Q: What does DFT (PBE) give for α-dilithium oxide (under biaxial strain of +3.6% in the (110) plane, other dimensions fixed)?
A: The calculated band gap is 4.8 eV.
Experiment gives unstrained Li2O (Fm-3m) a band gap of 8.0 eV (single crystal).

Q: What does HSE06@PBE give for SrSnHf₂O₆ [P4/mmm]?
A: The calculated band gap is 4.2 eV.

Task: estimate the DFT-LDA result for YScIn₂N₄ [P2/m] (+0.5% [100] uniaxial strain).
Answer: calculated band gap 1.7 eV

Task: estimate the HSE06@PBE result for ordered GaP₀.₅As₀.₅ [P3m1] (biaxially strained by -3% in the (101̄0) plane).
Answer: calculated band gap 1.3 eV
In experiments on unstrained GaP0.5As0.5 (alloy, F-43m), the band gap is 2.0 eV (300 K).

Q: What does HSE06@PBE give for BaPbSn₂O₆ [P4/mmm] (uniaxially strained by -3% along [110], zero transverse strain)?
A: The calculated band gap is 2.7 eV.

Q: What does HSE06@PBE give for cubic bismuth(III) fluoride?
A: The calculated band gap is 6.0 eV.

Task: estimate the DFT (PBEsol) result for cubic tungstia.
Answer: calculated band gap 0.5 eV
Experiment gives WO3 (P21/c) a band gap of 2.76 eV.

Task: estimate the r²SCAN+D4 result for InGa3Se2S2 [P3m1] (+3% biaxial strain in the (0001) plane, other dimensions held).
Answer: calculated band gap 0.8 eV